monoclinic Pb$_2$WO$_5$ (C2/m), $\mathrm{Sb_{Pb}}$ (5-fold site), 12.5% Sb doping; DFT (PBEsol); b-axis lattice constant: 5.782 angstrom; unit-cell parameter c: 7.364 angstrom; average of the 5 shortest interatomic distances from the doping site: 2.316 angstrom; lattice volume change on a per-atom basis: -2.022 %
rhombohedral PbCdTe$_2$ (R-3m); HSE06 hybrid DFT; calculated E$_g$ (direct): 1.346 eV
CuAl$_5$, (001) film, approximately 13 Å thick, {111} in cubic notation, with platinum replacing the outermost aluminum; DFT-LDA (remark: doubtful); average DOS within approximately ±0.2 eV of the Fermi level: 0.294 states/eV per atom
In2AlSb3 (P3m1), (11-20) surface, 4.5 Å film; DFT-LDA; E$_{vac}$ − E$_{CBM}$: 3.76 eV
trigonal ordered Ge$_{0.25}$Si$_{0.75}$ (P3m1), $\mathrm{Al_{Si}}$ (next to 1 Ge and 3 Si), on 1 of 27 sublattice sites; DFT-LDA; substitutional energy: 0.59 eV
orthorhombic ordered W$_{0.75}$Mo$_{0.25}$Si$_2$ (Cmmm); r2SCAN meta-GGA; ΔH$_f$: -0.35 eV/atom
In3PSb2 (P3m1); PBE+SOC; average DOS within approximately ±0.4 eV of the Fermi level: 0.074 states/eV per atom
monoclinic NaLiTi$_2$O$_4$ (C2/m); MACE-MPA-0 (machine-learned potential); ΔH$_f$: -2.65 eV/atom
tetragonal GeO$_2$ (100) surface (P4$_3$2$_1$2), t$_{film}$ = 7.5 Å; DFT (PBEsol); average nearest-neighbor distance: 1.765 angstrom; film thickness (nucleus to nucleus): 4.925 angstrom; smallest interatomic separation: 1.755 angstrom
trigonal AuGaTe$_2$ (11-20) surface (P3m1), t$_{film}$ = 4.4 Å; DFT-LDA; specific surface energy: 0.22 J m⁻²
monoclinic MgGeO$_3$ (Cm); HSEsol; calculated maximum bandgap in the neighbourhood of the Fermi energy: 1.808 eV; calculated E$_{gap}$ (HOMO-LUMO): 1.808 eV; vs measured: MgGeO3 (Pbca): optical gap = 5.68 eV (polycrystal, 295 K, diffuse reflectance)
cubic Mg$_3$P$_2$ (Pn-3m); rSCAN; average electron effective mass: 0.31 m_e
BaNiS2 (P4/nmm), (100) surface, 4.3 Å film; DFT (PBEsol); specific surface energy: 0.68 J m⁻²
MnSSe (P2/m); DFT-LDA; average DOS within approximately ±0.2 eV of the Fermi level: 0.616 states/eV per atom; electron spin polarization in an energy window around E$_F$: -24.92 %; max. atomic spin moment m$_s$: 2.603 μB
monoclinic SnMoS$_4$ (Cm); PBE+D3(BJ); mean interlayer spacing ⟨d⟩: 5.593 angstrom
ordered Sn$_{0.5}$Ge$_{0.5}$Te$_2$, sheet; WC; average DOS within approximately ±0.4 eV of the Fermi level: 0.653 states/eV per atom